How well do first-principles methods describe Re2O7 (P212121)?

Volume: calculated: GGA-PBEsol 15.18 Å³/atom; optB88-vdW 14.51 Å³/atom; r²SCAN0 14.61 Å³/atom; vdW-DF2 15.6 Å³/atom; vdW-DF-cx 14.82 Å³/atom; LDA 13.11 Å³/atom; r²SCANh 14.67 Å³/atom; HSEsol 14.93 Å³/atom; BEEF-vdW 16.34 Å³/atom; PET-MAD (a learned potential that was trained on r²SCAN), at its own relaxed structure and not DFT's 14.78 Å³/atom; vdW-DF3-opt2 14.31 Å³/atom; rev-vdW-DF2 14.61 Å³/atom; MACE-MPA-0 (a learned potential that was trained on PBE), at its own relaxed structure and not DFT's 17.81 Å³/atom; r²SCAN 14.7 Å³/atom | lab: 14.38 Å³/atom (diffraction)
Cohesive energy: calculated: r²SCAN+rVV10 5.64 eV/atom; r²SCAN 5.53 eV/atom | lab: 5.2299 eV per atom (rhombic, 0 K)
Density: calculated: r²SCAN 6.08 g/cm³; r²SCAN+rVV10 6.46 g/cm³ | lab: 6.103 g/cm³ (298 K); 6.1 g/cm³ (298 K); 6.14 g/cm³
Formation energy: calculated: PET-OMat (a learned potential that was trained on PBE), at its own relaxed structure and not DFT's -1.498 eV/atom; optB86b-vdW -1.629 eV/atom; PET-MAD (a learned potential that was trained on r²SCAN), at its own relaxed structure and not DFT's -1.632 eV/atom; rev-vdW-DF2 -1.617 eV/atom; r²SCAN, corrected for spin-orbit coupling -1.622 eV/atom; r²SCAN -1.64 eV/atom; PET-OMATPES (a learned potential that was trained on r²SCAN), at its own relaxed structure and not DFT's -1.512 eV/atom; r²SCAN+rVV10, corrected for spin-orbit coupling -1.629 eV/atom; vdW-DF-cx -1.556 eV/atom; vdW-DF2 -1.863 eV/atom; MACE-MPA-0 (a learned potential that was trained on PBE), at its own relaxed structure and not DFT's -1.411 eV/atom; LDA -1.763 eV/atom; r²SCAN+rVV10 -1.647 eV/atom; GGA-PBEsol -1.556 eV/atom | lab: -1240.1 kJ/mol, or -1.4281 eV/atom (formation enthalpy, 298 K); -1238 kJ/mol, or -1.426 eV/atom (formation enthalpy, 298 K)